Simulation summary

crystal & space group & case & experimental value & functional & remark & result \\
\hline
NaIn2I3 & Immm & -4.5% biaxial strain in the (010) plane & - & LDA & - & elastic strain energy 31.50 meV/atom; average of the two in-plane principal stresses (tension taken as positive) -3.624 GPa \\
Mg2NF & R-3m & - & Mg2NF (I41/amd): volume = 11.00 Å³/atom (diffraction) & BLYP & - & atomic volume 11.8 Å³/atom \\
Ta2WCo & Fm-3m & in the unit cell of Ta2WRu & - & PBEsol & - & lowest Γ-point phonon frequency excluding acoustic modes (imaginary reported as negative) 143.3 cm^-1 \\
MgGa4As4Se & R3m & - & - & PBEsol+D3(BJ) & - & E_form -0.42 eV per atom \\
Nb5Fe & P4/mmm & +1.6% biaxial (001) strain at constant perpendicular cell length & - & r2SCAN & - & computed bandgap energy 0.00 eV \\
Mg2Hf2Zr & I4/mmm & - & - & r2SCAN+SOC & - & atomic volume 22.3 Å³/atom \\
Ag3AsSe4 & P-43m & - & - & PBEsol & - & atomic volume 25.3 Å³/atom \\
Cu5Sn & P2/m & - & - & LDA & - & atomic volume 12.7 Å³/atom \\
PdPt2Te3Se3 & R3 & - & - & r2SCAN & doubtful: it includes the strain energy of another functional's geometry & E_form -0.38 eV per atom \\
Zn2TeSe & Cm & - & - & HSE06 & - & electron band mass 0.19 m₀ \\
manganous sulfide & Cmc21 & - & MnS (Fm-3m): ordered moment = 4.54 μB (powder, for Mn, 4.2 K, neutron diffraction) & r2SCAN & - & maximum site-projected spin moment 4.277 Bohr magnetons \\
Ti2GeN & P63/mmc & - & - & LDA & - & DOS within ~0.2 eV of EF 0.543 states/eV per atom \\
CaPdAg4 & F-43m & - & - & LDA & - & DOS within ~0.2 eV of EF 0.242 states/eV per atom \\
GdCuMnGe2 & I-4m2 & -3.6% biaxial strain in the (100) plane, other dimensions held & - & MVS & - & magnetization M 2.16 μ_B/atom \\
WNbCu3Al3 & P4mm & - & - & PET-OMAD-S (machine-learned potential) & - & bulk modulus K 149 GPa \\
Mg3HgSe4 & P-43m & - & - & PET-OMAD-S (machine-learned potential) & without LO-TO splitting & highest-frequency Γ mode without LO–TO splitting 287 cm^-1 \\